Calculated properties

PBE run on Ge1 Na2 O3 in Cmc2_1, orthorhombic, (001) biaxial strain, ε = +2.25% finished: mh* (harmonic average over directions) = 3.366 mₑ, E_strain = 4.376 meV per atom, direction-averaged in-plane stress σip (positive for tension) = 2.224 GPa
PBE run on O9 Re1 W2 in Cmmm, orthorhombic (remark: doubtful: it includes the strain energy of another functional's geometry) finished: formation energy = -2.08 eV per atom
r²SCAN run on stannite-type Cu2CdSnSe4, P = 1 GPa finished: a-axis lattice constant = 5.826 Å, unit-cell parameter c = 11.41 Å, crystallographic density Dx = 5.782 g/cc, mean nearest-neighbour distance = 2.459 Å, shortest Se–neighbor distance in the first coordination shell = 2.408 Å, longest Se–X distance (X = first-shell neighbor) = 2.650 Å; vs experimental value: Cu2CdSnSe4 (tetragonal, I-42m) at ambient pressure: a = 5.826 Å, density = 5.75 g/cm³ (experimental)
HSE06 run on As1 In2 P1 in P-4m2, tetragonal finished: calculated bandgap = 0.97 eV
PBEsol run on Fe1 Pt1 in R-3m, rhombohedral finished: crystallographic density Dx = 15.42 g/cc, mean nearest-neighbour distance = 2.660 Å, a-axis lattice constant = 2.687 Å, unit-cell parameter c = 12.96 Å, shortest distance between platinum and a neighbouring atom = 2.660 Å; vs experimental value: Fe1 Pt1 (P4/mmm): density = 15.5 g/cm³ (equiatomic permanent-magnet alloy)
PET-MAD-S 1.6 (machine-learned potential) run on L10 TiGa in P4/mmm, tetragonal finished: lowest Γ-point phonon frequency excluding acoustic modes (imaginary reported as negative) = 197.2 1/cm
HSE06@PBE run on Hf3 O8 Zr1 in Amm2, orthorhombic, +2% uniaxial deformation along [001], cell otherwise fixed finished: calculated bandgap = 6.46 eV
PBEsol run on Mn2 Nd1 Si2 in I4/mmm, tetragonal finished: a-axis lattice constant = 3.873 Å, unit-cell parameter c = 10.45 Å, crystallographic density Dx = 6.573 g/cc, mean nearest-neighbour distance = 2.481 Å; vs experimental value: a = 4.008 Å (X-ray diffraction)
PBE run on Ge1 Si11 in C2, monoclinic finished: mh* (harmonic average over directions) = 0.210 mₑ
PBE run on Hf1 Se8 Zr3 in C2/m, monoclinic, applied [100]–[010] shear of +1.8% finished: calculated bandgap = 0.00 eV
r²SCAN run on B2 CoFe in Pm-3m, cubic, +2% axial strain in the [111] direction finished: magnetic moment = 2.39 μB per atom; vs experimental value: unstrained CoFe (CuZn type, Pm-3m): saturation moment per atom = 2.35 μB (0 K, ordered state)
PET-MAD-S 1.6 (machine-learned potential) run on GeSi5 in I-4m2, -1.5% biaxial strain in the (110) plane (remark: without LO-TO splitting) finished: highest phonon wavenumber at q = 0 (without LO–TO splitting) = 509 1/cm
SevenNet-l3i5 (machine-learned potential) run on Ca1 Hg1 Mg2 Se4 in R3m, rhombohedral finished: average volume per atom = 23.4 Å³/atom
PBE run on Cs1 Hf2 O6 Sc1 in Amm2, orthorhombic finished: formation energy = -3.06 eV per atom
rigid-ion Morse (force field) run on Ge1 O3 Zn1 in C2/m, monoclinic finished: average volume per atom = 10.6 Å³/atom
PBE+U run on F9 K3 Mg1 Ni2 in P4/mmm, tetragonal finished: formation energy = -2.97 eV per atom
rSCAN run on N1 Nb1 O1 in I4_1md, tetragonal (remark: doubtful: it includes the strain energy of another functional's geometry) finished: relative energy E_rel (reference: P21/c structure) = 84.29 meV per atom
HSE06@PBE run on Cd1 I2, free-standing 2D crystal finished: valence band maximum below the vacuum level = 7.00 eV
PBE run on Hg2 Mg5 Se1 Te6 in Imm2, orthorhombic finished: formation energy = -0.71 eV per atom
MACE-MPA-0 (machine-learned potential) run on Mo1 Ru1 Si1 in F-43m, cubic finished: formation energy = -0.20 eV per atom
PBE run on Hf3 N5 Ti2 in R-3m, rhombohedral, -1% axial strain in the [0001] direction finished: a-axis lattice constant = 3.150 Å, unit-cell parameter c = 37.83 Å, crystallographic density Dx = 10.74 g/cc, mean nearest-neighbour distance = 2.203 Å, shortest Ti–neighbor distance in the first coordination shell = 2.148 Å, longest Ti–X distance (X = first-shell neighbor) = 2.203 Å
r²SCAN run on Cd5 S3 Se3 Zn1 in P3m1, trigonal, (0001) biaxial strain, ε = -1% finished: E_strain = 1.766 meV per atom, direction-averaged in-plane stress σip (positive for tension) = -0.921 GPa
rev-vdW-DF2 run on As1 Mn1 Pt1 in P4_2/mmc, tetragonal, lattice fixed to that of MnPtSb finished: density of states within about 0.2 eV of the Fermi energy = 0.475 states/eV per atom, spin polarisation of the electronic states near the Fermi level = -14.70 %, largest atomic spin magnetic moment = 4.078 μB
MACE-MPA-0 (machine-learned potential) run on W3Mo3Co7 in R3m finished: bulk modulus K = 245 GPa